Calculated properties

| formula | symmetry | case | method | a [Å] | b-axis length [Å] | unit-cell parameter c [Å] | crystallographic density D$_x$ [g/cm3] | average nearest-neighbor distance ⟨d$_{NN}$⟩ [Å] | shortest O–neighbor distance in the first coordination shell [Å] | observed |
|---|---|---|---|---|---|---|---|---|---|---|
| orthorhombic Ca$_4$Bi$_6$O$_{13}$ | Amm2, #38 | at p = 20 GPa | HSE | 6.947 | 16.08 | 5.580 | 8.645 | 2.095 | 1.985 | Ca4Bi6O13 (Amm2): a = 7.206 Å (X-ray diffraction, on the paper's own axes) |